Simulation summary

Formula, Symmetry, System, expt., Theory, Remark, Result
Na₄Ni₃Pd₃, No. 8, -, -, PBEsol, -, density of states within about 0.4 eV of the Fermi energy 1.080 states/eV per atom; spin polarization near the Fermi level -43.30 %; shear modulus (VRH average) 23.13 GPa; Young's modulus E in the Hill approximation 61.08 GPa; maximum zone-centre vibrational frequency of the computational cell 302.1 cm^-1; maximum atom-resolved spin moment 0.564 μ_B
NaCl-type GaTe, -, [111] axis strained uniaxially by -2%, -, WC, -, density of states within about 0.2 eV of the Fermi energy 0.406 states/eV per atom; avg. Fermi velocity v_F 11.25 10⁵ m/s
IrRh2, P-3m1, -, -, vdW-DF2, -, volume 16 A^3/atom
ordered Al₀.₅Ga₁.₅S₃, No. 1, -, -, B3LYP, -, "calculated direct gap E_g,dir 3.163 eV"
NbFe₂, No. 139, -, -, PET-OMat-S (machine-learned potential), -, bulk modulus 167 GPa
wurtzite InP, P63mc, +1.5% uniaxial strain along [1-100], -, PET-MAD-S 1.6 (machine-learned potential), -, E_strain 1.478 meV/atom; uniaxial stress (tension positive) 1.248 GPa
3R-WS₂, -, -, "smallest direct gap 2.06 eV (3R, 77 K, A exciton transition energy, exciton binding not added)", DD-r2SCANH+SOC, -, "calculated direct gap E_g,dir 2.097 eV"
ordered Ga₀.₂₅Al₀.₇₅N, No. 38, -, -, r2SCAN, -, volume 11 A^3/atom
MgHf₃As₄, No. 221, -, -, r2SCAN, -, formation energy from the elements -1.0 eV/atom
KAg2SbSe3S, Cm, -, -, PBEsol, doubtful: the gap is so narrow that the bands may be inverted, hole eff. mass (directional harmonic avg.) 0.828 m0
ordered ScMg₀.₅Zn₀.₅, No. 123, -, -, PET-MAD-S 1.6 (machine-learned potential), -, formation energy from the elements -0.2 eV/atom
CaSr4, R-3m, on the lattice of BaSr4, -, r2SCAN, -, mean nearest-neighbour (NN) spacing 4.156 Å; Ca-site bond length averaged over the 8 nearest neighbours 4.178 Å
RuAsTe, No. 14, +3.6% [100]/[010] shear strain, -, r2SCAN, -, "calculated direct gap E_g,dir 1.316 eV"
GeSi5, P3m1, -, -, revTPSS, -, volume 21 A^3/atom
Bi₂SO₆, No. 15, -, -, PBEsol, -, electron effective mass 0.52 m0
Ti2Ta5Mo, I4/mmm, -, -, r2SCAN, -, density of states within about 0.2 eV of the Fermi energy 1.459 states/eV per atom
Sr₂SeF₂, No. 139, -, -, r2SCAN, -, softest optical mode frequency at q = 0 (negative if unstable) 91.58 cm^-1; average lattice thermal conductivity at 300 K 5.438 W/mK; lattice thermal conductivity perpendicular to the c axis at 300 K 6.493 W/mK; lattice contribution to the c-axis thermal conductivity at 300 K 3.329 W/mK; isotropic average of the lattice thermal conductivity tensor at 300 K in the absence of isotopic disorder 5.520 W/mK
Ni₂AuCu, No. 12, -, -, HISS, -, calculated bandgap energy 0.0 eV
MoRu₂Ni, No. 187, pressurized to 6 GPa, -, r2SCAN, -, a-axis length 2.699 Å; lattice parameter c 8.340 Å; crystal density 11.26 g/cm3; mean nearest-neighbour (NN) spacing 2.570 Å; min. Ru–1NN distance 2.536 Å; d_max from Ru to its first coordination shell 2.699 Å
Ti₃IrPdIn₃, No. 174, -, -, r2SCAN, -, volume 18 A^3/atom
AgPt2Zn, I-4m2, -, -, HSE03, -, calculated bandgap energy 0.0 eV
In₂Al₅Sb₇, No. 160, -, -, PBEsol, without LO-TO splitting, highest phonon wavenumber at q = 0 (without LO–TO splitting) 321 cm^-1
Si₇C, No. 115, -2.4% (110) biaxial strain, -, HSE06, -, volume 17 A^3/atom
NaCuSe, No. 63, pressurized to 8 GPa, NaCuSe (P4/nmm) at ambient pressure: volume 19.11 Å³/atom (diffraction), r2SCAN+D3(BJ)-ATM, -, volume 17 A^3/atom
Li₂AuH₅, No. 107, -, -, TASK, -, calculated bandgap energy 1.0 eV
CaCoSn, No. 129, -, -, PBEsol, -, density of states within about 0.2 eV of the Fermi energy 0.756 states/eV per atom; spin polarization near the Fermi level 19.08 %; shear modulus (VRH average) 29.50 GPa; Young's modulus E in the Hill approximation 75.46 GPa; second-order elastic constant C11 111.7 GPa; second-order elastic constant C12 24.98 GPa
NaScS2, P-3m1, -, -, PBEsol, -, volume 20 A^3/atom
Hf₂AgIn, No. 123, -, -, WC, -, formation energy from the elements -0.1 eV/atom
Ta₂Nb₂S₇Se, No. 156, -, -, rVV10, -, volume 20 A^3/atom
Li₃SbSe₂S₂, No. 42, -, -, PET-OMat-S+D3(BJ) (machine-learned potential), -, volume 22 A^3/atom
wurtzite CdS, No. 186, -, "thermal conductivity 16 W/(m K) (300 K), thermal conductivity 14 W/(m K) (greenockite, in the basal plane), thermal conductivity 20 W/(m K) (along c, 300 K)", PET-OMat-S (machine-learned potential), -, average lattice thermal conductivity at 300 K 14.87 W/mK; lattice thermal conductivity perpendicular to the c axis at 300 K 14.34 W/mK; lattice contribution to the c-axis thermal conductivity at 300 K 15.93 W/mK; isotropic average of the lattice thermal conductivity tensor at 300 K in the absence of isotopic disorder 15.56 W/mK
CsCl-type ZrZn, -, -, volume 18.56 Å³/atom (diffraction), r2SCAN, -, volume 18 A^3/atom